Calculated properties

| formula | symmetry | case | method | volume [Å³ per atom] | measured |
|---|---|---|---|---|---|
| AgAl4Ba2Mg | C2/m | under uniaxial strain of +1.6% in the [010] direction | PET-OMat-S (machine-learned potential) | 28.8 | - |
| monoclinic sodium azide | - | - | PET-OMat-S (machine-learned potential) | 15.1 | - |
| SeOH2 | Pca21 | at 3 GPa | rev-vdW-DF2 | 10.7 | - |
| Fe5Ni6Pd | Cmmm | under uniaxial strain of -3% in the [100] direction | MACE-MPA-0 (machine-learned potential) | 11.7 | - |
| CoGaRuZr | P4/nmm | - | PBEsol | 14.2 | - |
| MgTa2S4 | Imm2 | at 4 GPa | HSE06 | 17.4 | - |
| Sr2Pd3CuBi4 | P-4m2 | - | HSE06 | 25.3 | - |
| Cu2Ge | P-62m | - | PBEsol | 13.6 | - |
| HfZr3S3Se5 | Cm | at 2 GPa | rev-vdW-DF2 | 22.9 | - |
| chalcopyrite zinc tin arsenide | - | - | N12 | 25.1 | volume = 25.04 Å³/atom (diffraction) |
| SiSn | P4122 | - | SG4 | 26.5 | - |
| Ca4AgPd3Zn2 | C2 | - | SG4 | 21.4 | - |